DFT results

Task: estimate the DFT (LDA) result for KNaH4N2 (Pm) (at 3 GPa).
Answer: average volume per atom 9.5 Å^3/atom

Task: estimate the DFT-PBEsol result for Ti2GeO6 (C222) (-1.2% uniaxial strain along [100]).
Answer: average volume per atom 18.7 Å^3/atom

Task: estimate the DFT-PBEsol result for Mo6Co7 (R-3m) (+1.6% biaxial strain in the (0001) plane).
Answer: ε⊥ (normal to the (0001) plane) -0.959 %

Q: What does RPBE give for TaAl2 (P6222)?
A: The average volume per atom is 17.2 Å^3/atom.

Task: estimate the DFT-r2SCAN result for Al5P4As (Imm2) (-3% uniaxial strain along [100], other dimensions held) (remark: doubtful).
Answer: conduction-band effective mass 0.32 m_e

Q: What does DFT-r2SCAN give for Pt3Hg (Pm-3m)?
A: The a-axis lattice constant is 4.040 Å, the calculated density is 19.80 g cm⁻³, the mean NN distance is 2.856 Å, the minimum first-shell distance around Pt is 2.856 Å and the longest center-to-vertex distance in the Pt coordination polyhedron is 2.856 Å.

Q: What does DFT-PBE give for a nanosheet of CdSnBr6 (remark: doubtful)?
A: The mh* (harmonic average over directions) is 2.189 m_e.

Task: estimate the MEAM (force field) result for Pt2Al3 (P-3m1) (at 8 GPa).
Answer: average volume per atom 15.6 Å^3/atom

Q: What does DFT-PBE give for ZrTiAs2 (P-6m2) (P-6m2 order with 9% unlike pairs) (remark: doubtful: it includes the strain energy of another functional's geometry)?
A: The ΔEf is -1.02 eV/atom.

Task: estimate the DFT-PBE result for Li2TaNbO6 (R3) (+3% uniaxial strain along [0001], other dimensions held) (remark: doubtful).
Answer: conduction-band effective mass 1.47 m_e

Q: What does SevenNet-l3i5 (machine-learned potential) give for Ru2GeSi (P2_1)?
A: The ΔEf is -0.46 eV/atom.

Q: What does DFT-PBEsol give for TiVO4 (I-4m2) (+2.25% biaxial strain in the (110) plane)?
A: The ε⊥ (normal to the (110) plane) is -2.369 %.

Experiment gives MgZn2O3 (alloy, P63mc) a band gap of 3.99 eV (film, optical transmission).
Q: What does DFT-PBEsol give for MgZn2O3 (P3m1) (+3% biaxial strain in the (10-10) plane, other dimensions held)?
A: The calculated lowest direct band-gap energy E_dir is 0.988 eV.

Q: What does PBE0 give for SrCaTi2O6 (I-42m) (+1.6% biaxial strain in the (001) plane)?
A: The calculated energy gap is 4.30 eV.

Task: estimate the rVV10 result for TaNbS4 (P-6m2) (+0.8% biaxial strain in the (0001) plane).
Answer: frequency of the lowest Γ-point optical mode (negative values denote imaginary frequencies) 29.01 cm-1

Task: estimate the DFT (LDA) result for NaAgCl2 (P3m1) (remark: doubtful: it includes the strain energy of another functional's geometry).
Answer: ΔEf -1.34 eV/atom